Computed values

| Compound | Symmetry | Case | Method | Remark | Result | experimental value |
|---|---|---|---|---|---|---|
| trigonal PbSn₂Te₃ | P3̄m1 | - | r²SCAN | - | volume 33.2 Å³/atom | - |
| K2NiF4-type Ca2SiO4 | I4/mmm | +2% biaxial strain in the (100) plane, other dimensions held | PBEsol | without LO-TO splitting | highest zone-center phonon 725 cm-1 | - |
| tetragonal ScAu₂Sb | I4/mmm | - | PBEsol | - | elastic constant C13 99.36 GPa; elastic constant C33 149.1 GPa; elastic constant C44 18.59 GPa; Drude plasma energy (mean over directions) 5.864 eV; Drude plasma energy (in the basal plane) 5.212 eV; Drude plasma energy (along c) 6.987 eV | - |
| hexagonal HfGa₂ | P6/mmm | - | HSE06 | - | formation energy -0.38 eV/atom | - |
| cubic MgScIrNi | F4̄3m | - | SOGGA | - | formation energy -0.49 eV/atom | - |
| monoclinic SrAg₂ | C2/m | - | SevenNet-l3i5 (machine-learned potential) | - | volume 26.6 Å³/atom | SrAg2 (Imma): volume = 25.57 Å³/atom (diffraction) |
| orthorhombic BaPtAu₄ | Cmmm | - | LDA | without LO-TO splitting | highest zone-center phonon 198 cm-1 | - |
| tetragonal Sc₄PtIr₃ | I4/mmm | - | PET-OMat-S (machine-learned potential) | - | elastic constant C44 75.77 GPa; Poisson's ratio (Hill average) 0.338; longitudinal speed of sound in a polycrystal 4.442 km/s; transverse speed of sound in a polycrystal 2.196 km/s; elastic Debye temperature 284.6 K | - |
| rhombohedral Cd₃HgSb₄As₄ | R3m | - | HSE06 | doubtful: it includes the strain energy of another functional's geometry | energy of mixing from HgSbAs and CdSbAs in the R3m structure 8.286 meV/atom | - |
| trigonal ZnSnF₆ | P312 | - | PET-MAD-S 1.6 (machine-learned potential) | without LO-TO splitting | highest zone-center phonon 598 cm-1 | - |
| tetragonal HfZr₂TiO₈ | I4̄2m | ε_biax = -1% in the (001) plane | PBEsol | without LO-TO splitting | highest zone-center phonon 747 cm-1 | - |
| tetragonal B₃N₂P | I4̄m2 | - | PET-MAD-S 1.6 (machine-learned potential) | - | lowest optical phonon at the zone centre (negative if imaginary) 374.2 cm⁻¹ | - |